With DFT-LDA, we obtain for ZrAuGa intermetallic (space group No. 187) an atomic volume of 18 Å³/atom.
Calculations on K$_{4}$Cu$_{2}$PSb (space group No. 38) with HSE yield an atomic volume of 30 Å³/atom.
Calculations on Fe$_{3}$Cu intermetallic (space group No. 194) with PET-OMat-S (machine-learned potential) yield an atomic volume of 10 Å³/atom.
With GGA-PBEsol, we obtain for Zr3Ti3Pb2 (space group P-6m2) an atomic volume of 20 Å³/atom.
Calculations on CuAu-ordered copper gallium disulfide with GGA-PBEsol yield an atomic volume of 19 Å³/atom. Measurements on CuGaS2 (I-42d) find a volume of 18.75 Å³/atom (diffraction).
With r²SCAN, we obtain for NpOs$_{2}$Si$_{2}$ (neptunium osmium silicide) (space group No. 139) an atomic volume of 17 Å³/atom.
With r²SCAN, we obtain for Nb$_{3}$CoNi$_{2}$Si$_{3}$ (niobium cobalt nickel silicide) (space group No. 156) an atomic volume of 15 Å³/atom.
Calculations on Ca2TaO4 (space group I4/mmm) with SCAN+rVV10 yield an atomic volume of 13 Å³/atom.
Calculations on Cs$_{2}$NaMnH$_{6}$ (cesium sodium manganese hydride) (space group No. 164) with GGA-PBEsol yield an atomic volume of 18 Å³/atom.
With rev-vdW-DF2, we obtain for Te3Se4 (space group C2/m) (at 4.5 GPa) (remark: doubtful: it relaxed to a cell whose proportions differ from the given one's by over 8%) an atomic volume of 25 Å³/atom.
Calculations on corundum-type Mg4Ta2O9 (space group P-3c1) with HSE yield an atomic volume of 11 Å³/atom. Measurements on it find a volume of 10.82 Å³/atom (diffraction).
With GGA-PBEsol, we obtain for Pt3Sn (space group Fm-3m) an atomic volume of 16 Å³/atom. As measured, Pt3Sn (Pm-3m) has a volume of 16.00 Å³/atom (diffraction).
Calculations on Pd$_{2}$TeSe$_{6}$ (space group No. 162) with r²SCAN yield an atomic volume of 22 Å³/atom.
With rVV10, we obtain for C12H24N2S2 (space group P-1) (at 1.5 GPa) an atomic volume of 8 Å³/atom.
Calculations on MoW$_{3}$Te$_{8}$ (molybdenum tungsten telluride) (space group No. 44) (under biaxial strain of -1% in the (010) plane) with r2SCAN+rVV10 yield an atomic volume of 25 Å³/atom.
With r²SCAN, we obtain for Sn$_{3}$Ge$_{12}$C (space group No. 156) an atomic volume of 24 Å³/atom.